DFT results

PbZnTe₂, neutral lead vacancy in a sheet, calculated in a cell of 36 atoms
functional: optPBE-vdW
net spin magnetisation per cell: 2 μB
max. atomic spin moment m_s: 0.243 μB

Au₃InAl (P2₁/m)
functional: HSE06
computed band gap: 0.00 eV

InGa₅N₅As (Cm), neutral copper in an interstitial position, 36-atom cell, chemical potentials of the pure elements
functional: PET-OMat-S (machine-learned potential)
energy of formation: 2.12 eV

GaGeSe (R-3m)
functional: SCAN+rVV10
hole effective mass (harmonic mean over directions): 0.178 m_0

β-MoNi₄(1 0 1) surface, slab thickness = 6.0 Å
functional: HSE06
density of states within about 0.2 eV of the Fermi energy: 0.649 states/eV per atom

Cs4BeP2 (R-3m), (11-20) surface, 9.0 Å film
functional: PBEsol
surface energy: 0.27 J m⁻²

spinel Sn3N4 (Fd-3m)
functional: PBEsol
atomic volume: 13.2 Å³/atom

CaCl₂ (P4₂/mnm)
functional: vdW-DF
atomic volume: 30.3 Å³/atom
expt.: CaCl2 (Pnnm): volume = 28.09 Å³/atom (diffraction)